Computed values

[PET-MAD-S 1.6 (machine-learned potential)] RhIr3O8 [Cmmm], substitutional Bi impurity at the Ir site (site 2 of 2), 1 in every 6 substituted: substitution energy = 0.7 eV
[PBE+D2] FeSi-type RuSi, (001)-oriented surface, 9.5 Å thick film: workfunction = 4.6 eV
[r²SCAN] YScN2 [P4/mmm]: calculated energy band gap = 0.4 eV
[revPBE] Au2CdHfSn2 [R3m], (11-20) surface, 4.6 Å film (remark: doubtful): density of states N(E) averaged over approximately EF ± 0.2 eV = 0.367 states/eV per atom
[PBEsol] B2 PdCu: volume per atom = 13 A^3/atom [experimental value: volume 13.34 Å³/atom (diffraction)]
[HSE06] GeSb2Te4 [R3m], 2D form, thickness 1 layer (remark: doubtful): VBM depth below vacuum = 4.8 eV
[PBE] HfTaC2 [R-3m], substitutional F impurity at the C site, 1 in every 14 substituted: lattice parameter a = 3.231 Å, length of lattice vector c = 15.90 Å, average distance from the dopant site to its 6 nearest neighbors = 2.460 Å, change in average atomic volume = 1.369 %
[r²SCAN] Hf2TiC3 [P-3m1], substitutional Mo impurity at the Ti site, 1 in every 4 substituted: density of states N(E) averaged over approximately EF ± 0.4 eV = 0.211 states/eV per atom